Sb2Ge3O9 (P63/m): theory against experiment

Lattice constant c. Calculations give 9.576 Å with r²SCAN+D3(BJ). Measurements give 9.562 Å (diffraction).

Volume. Calculations give 14.72 Å³/atom with HSE06+D3, 14.12 Å³/atom with DFT-LDA, 14.71 Å³/atom with r²SCAN+rVV10, 15.78 Å³/atom with HSE06 hybrid DFT, 15.28 Å³/atom with MACE-MPA-0+D3(BJ) (machine-learned potential), 15.18 Å³/atom with r2SCAN meta-GGA, 15.02 Å³/atom with rev-vdW-DF2, 14.76 Å³/atom with r²SCAN+D3(BJ) and 14.87 Å³/atom with HSEsol. Measurements give 14.83 Å³/atom (diffraction).

Lattice constant a. Calculations give 7.058 Å with r²SCAN+D3(BJ). Experiment gives 7.082 Å (diffraction).